PBE gives In$_3$NPAs (P3m1) (remark: doubtful: it includes the strain energy of another functional's geometry) a formation energy of 0.01 eV atom⁻¹.

PBEsol gives B2 MnV a mean atomic volume of 11.4 A^3/atom. In the lab, it shows a volume of 12.19 Å³/atom (diffraction).

PBE predicts that a Ti substitutional on In in InSb (Cmc2$_1$) (doped with 25% titanium and biaxially strained by +3.6% in the (11-20) plane) has a unit-cell parameter b of 8.365 Å, a unit cell dimension c of 7.946 Å, a ⟨d$_{NN}$⟩ (dopant site, 4-fold coordination) of 2.809 Å and a ΔV/V (per-atom volumes) of -2.543 %.

HSE06 gives the In$_2$AsSb(11-20) surface (P3m1) (6.8 Å thick layer) an E$_{vac}$ − E$_{VBM}$ of 5.37 eV.

PBE gives the C54 TiSi$_2$(001) surface (Fddd) (8.6 Å thick layer) an average nearest-neighbour interatomic distance of 2.508 Å, a separation of the film's two opposite outermost atomic planes of 6.426 Å and a shortest interatomic distance of 2.479 Å.

rSCAN predicts that PtPdSi$_2$ (P2$_1$/m) has a N(E) within ~0.4 eV of E$_F$ of 0.245 states/eV per atom.

PET-OMat-S+D3(BJ) (machine-learned potential) predicts that ZrSnS$_4$ (P2/m) has a mean atomic volume of 22.3 A^3/atom.

r2SCAN gives the (100) surface of TiNiGeSi (Pmn21) (5.8 Å film) an average nearest-neighbour interatomic distance of 2.423 Å, a separation of the film's two opposite outermost atomic planes of 4.322 Å and a shortest interatomic distance of 2.285 Å.

r2SCAN predicts that rutile CrO$_2$ has a N(E) within ~0.2 eV of E$_F$ of 0.167 states/eV per atom, a DOS spin polarization near E$_F$ of 100 % and a largest on-site spin moment of 2.241 Bohr magnetons.

r2SCAN gives neutral antisite Au on the Sc sublattice in ScAu$_3$ (P6$_3$/mmc) (24-atom supercell) a N(E) within ~0.4 eV of E$_F$ of 0.440 states/eV per atom.

PBEsol gives a Se substitutional on S in rock-salt SrS (1/27 substitution) a calculated largest gap near E$_F$ of 2.276 eV and a calculated HOMO-LUMO gap of 2.276 eV. When undoped SrS (Fm-3m) is measured, the band gap is 4.1 eV (298 K).

HSE06@PBE predicts that Cd4Se3S (P-43m) has a calculated energy gap of 1.50 eV.

PBEsol gives a B substitutional on C in Hf$_2$CH (R-3m) (1/7 substitution) a substitution energy E$_{sub}$ of 0.97 eV.

PBE0 predicts that a 2D form of InGaSSe (R3m) (2-layer) (remark: doubtful) has an EA of 3.38 eV.

LDA predicts that a neutral N vacancy defect in Ba$_3$N (P-31m) (24-atom cell, Ba-rich growth conditions) has a defect formation enthalpy ΔH$_f$ of 0.80 eV.

SCAN predicts that the rock-salt SnSe(110) surface (10.5 Å thick layer) has an E$_{surf}$ of 0.41 J/m^2.